{"compound": "orthorhombic IrRu5NbTa", "space_group": "Pmm2", "method": "AM05", "volume [Å³ per atom]": 14.3}
{"compound": "orthorhombic SnPb7S4Se4", "space_group": "Cmmm", "system": "-1.5% (100) biaxial strain", "method": "PBEsol", "volume [Å³ per atom]": 26.3}
{"compound": "β-MoSi2", "space_group": "P6_222", "method": "PET-OMAD-S (machine-learned potential)", "volume [Å³ per atom]": 13.2, "experiment": "MoSi2 (I4/mmm): volume = 13.42 Å³/atom (diffraction)"}
{"compound": "cubic GaMn", "space_group": "P2_13", "method": "PET-OMat-S (machine-learned potential)", "volume [Å³ per atom]": 14.0}
{"compound": "SnSi2Ge3", "space_group": "P3m1", "method": "PET-MAD-S 1.6 (machine-learned potential)", "volume [Å³ per atom]": 23.7}
{"compound": "trigonal MoWS2Te2", "space_group": "P3m1", "method": "rVV10", "volume [Å³ per atom]": 22.4}
{"compound": "monoclinic NiPd2PtSi4", "space_group": "Pm", "method": "SevenNet-0 (machine-learned potential)", "volume [Å³ per atom]": 14.5}
{"compound": "hexagonal TiSiC2", "space_group": "P6_3mc", "method": "SevenNet-l3i5 (machine-learned potential)", "volume [Å³ per atom]": 12.0}